| Compound | Space group | System | Functional | Remark | Result | expt. |
|---|---|---|---|---|---|---|
| rock-salt AlN | - | (001) surface, 6.1 Å thick | HSE06@PBE | - | calculated smallest valence-to-conduction band gap at the same k-point 4.346 eV | AlN (F-43m): smallest direct gap = 5.93 eV (film, spectroscopic ellipsometry) |
| NiMo | - | (110) slab, ~11 Å slab cut parallel to {100} of the cubic parent structure, with Pt occupying the outermost Ni sites | revPBE | - | DOS within ~0.2 eV of EF 1.047 states/eV per atom | - |
| triclinic PtIr₇ | P1̄ | Ga replacing Pt, site fraction 1/4 | DFT-PBE | - | lattice constant a 2.745 Å; b-axis lattice constant 4.750 Å; cell length c 9.099 Å; average distance from the impurity site to the 12 nearest atoms 2.741 Å; relative change in mean atomic volume -0.219 % | - |
| cubic SnTa₆Sb | Pm3̄ | - | DFT (r2SCAN) | doubtful | DOS within ~0.4 eV of EF 0.638 states/eV per atom | - |
| trigonal WTaS₄ | P3̄m1 | neutral W vacancy, supercell size: 36 atoms, reference: pure elements | LAK | doubtful: it includes the strain energy of another functional's geometry | defect formation energy 5.44 eV | - |
| diamond-cubic Ge | Fd-3m | As substituting for Ge, 6.25% As | DFT (r2SCAN) | - | lattice constant a 5.705 Å; average distance from the impurity site to the 4 nearest atoms 2.526 Å; relative change in mean atomic volume 1.606 % | - |
| orthorhombic Mo₂WSi₆ | C222 | Al replacing Si (next to 2 Mo, 5 Si and 3 W), 16.7% Al doping | DFT (r2SCAN) | - | calculated ε(lowest unoccupied) − ε(highest occupied) 0.000 eV | - |
| AlCu | P-6m2 | (11-20) surface, 6.9 Å film | vdW-DF-cx | - | DOS within ~0.2 eV of EF 0.348 states/eV per atom | - |
| rock-salt ZrC | - | (110) surface, 6.6 Å thick | PET-MAD-S 1.6 (machine-learned potential) | - | specific surface energy 3.39 J m⁻² | ZrC (Fm-3m): mean surface energy = 0.9 J/m² |
| tetragonal GeHfSn₂O₈ | P4̄m2 | - | DFT-PBEsol | - | cell volume per atom 26.9 A^3/atom | - |
| ζ′-SnAu₅ | - | neutral Au vacancy (next to 10 Au and 2 Sn), 24-atom supercell, Sn-rich conditions | DFT-PBE | doubtful | defect formation energy 0.26 eV | - |
| Si2CGe | R3m | neutral Si vacancy (4-fold site), 28-atom cell | DFT (r2SCAN) | - | DOS within ~0.4 eV of EF 0.076 states/eV per atom | - |
| monoclinic ordered CsAl₀.₅Ga₀.₅S₂ | C2 | - | SCAN | doubtful: it includes the strain energy of another functional's geometry | alloy formation enthalpy from the C2/c parent compounds CsGaS₂ and CsAlS₂ 2.155 meV per atom | - |
| monoclinic ordered AlP₀.₅As₀.₂₅Sb₀.₂₅ | Pm | - | B3LYP | - | calculated band gap 1.82 eV | - |
| orthorhombic ordered Sn₀.₅Ge₀.₅Se | Pmc2₁ | neutral Sn vacancy, supercell size: 32 atoms, reference: pure elements | rev-vdW-DF2 | - | defect formation energy 1.99 eV | - |
| Ta2NbGe6 | - | (001) film, about 14 Å thick ({0001} on the underlying hexagonal axes), with W for the outermost Ta | optB86b-vdW | - | workfunction 4.80 eV | - |
| trigonal GeH | P3̄m1 | nanosheet, 3-layer slab | r2SCAN+rVV10 | - | height difference Δz between the highest and lowest atoms 13.75 Å; mean interlayer spacing ⟨d⟩ 4.970 Å | - |
| CdGeCl₆ | - | nanosheet | DFT-PBEsol | - | electron affinity 5.00 eV | - |
| Pb3ZrTi2O9 | Pm | neutral Pb vacancy (8-fold site), 30-atom cell | PBE0 | - | calculated ε(lowest unoccupied) − ε(highest occupied) 2.629 eV | - |
| orthorhombic NiLaSi₂ | Cmcm | - | MACE-MPA-0 (machine-learned potential) | - | formation enthalpy -0.83 eV atom⁻¹ | - |
| rhombohedral ordered Ge₀.₃₇₅Si₀.₆₂₅ | R3m | neutral Ge vacancy (site 3 of 3), 32-atom supercell, Ge-rich conditions | SevenNet-l3i5 (machine-learned potential) | - | defect formation energy 2.71 eV | - |
| trigonal AlBN₂ | P3m1 | (112̄0) surface, 4.3 Å thick | DFT (r2SCAN) | - | electron affinity 2.71 eV | - |
| orthorhombic ordered Ge₀.₅Si₀.₅O₂ | C222₁ | (110) surface, 10.0 Å thick | DFT-PBE | doubtful: it includes the strain energy of another functional's geometry | specific surface energy 1.09 J m⁻² | - |
| TiZrC2 | P4/mmm | (110) surface, 20.5 Å film | DFT-PBE | - | DOS within ~0.2 eV of EF 0.142 states/eV per atom | - |
| cubic AlB₃As₄ | P4̄3m | - | PW91 | doubtful: it includes the strain energy of another functional's geometry | alloy formation enthalpy from the F4̄3m parent compounds BAs and AlAs 206.4 meV per atom | - |
| CrOBr | - | nanosheet | DFT (r2SCAN) | - | net spin moment 1.00 μB per atom | - |
| HfTa2Ge6 | C222 | - | SevenNet-l3i5 (machine-learned potential) | - | incompressibility 131 GPa | - |
| 6H-CdI₂ | P3m1 | nanosheet, 3-layer slab | PBEsol+D3(BJ) | - | ionisation energy 6.13 eV | - |
| tetragonal TcReAg₂O₈ | I4̄ | - | DFT (r2SCAN) | - | Hill shear modulus 13.02 GPa; polycrystalline Young's modulus (Hill) 35.87 GPa; highest Gamma-point phonon wavenumber of the calculated cell 957.0 cm⁻¹; alloy formation enthalpy from the I41/a parent compounds AgTcO₄ and AgReO₄ 0.082 meV per atom; Poisson's ratio (Hill) 0.378; polycrystalline longitudinal elastic wave velocity vl 3.236 km s⁻¹ | - |
| hieratite (K₂SiF₆) | - | (110) surface, 8.6 Å thick | HSE06@PBE | - | calculated band gap 8.88 eV | bulk K2SiF6 (Fm-3m): optical gap = 9.6 eV (powder, 7.3 K, exciton peak in synchrotron VUV luminescence excitation spectrum) |
| NiAs-type SnCu | P63/mmc | (11-20) surface, 6.2 Å film | DFT-PBE | doubtful: it includes the strain energy of another functional's geometry | specific surface energy 0.80 J m⁻² | - |
| Mg3Zn5O8 | P3m1 | neutral Mg vacancy (site 2 of 3), 48-atom cell | DFT-PBEsol | - | average outward relaxation of the first-neighbor shell around the defect 0.286 Å; max. displacement of host atoms 0.577 Å | - |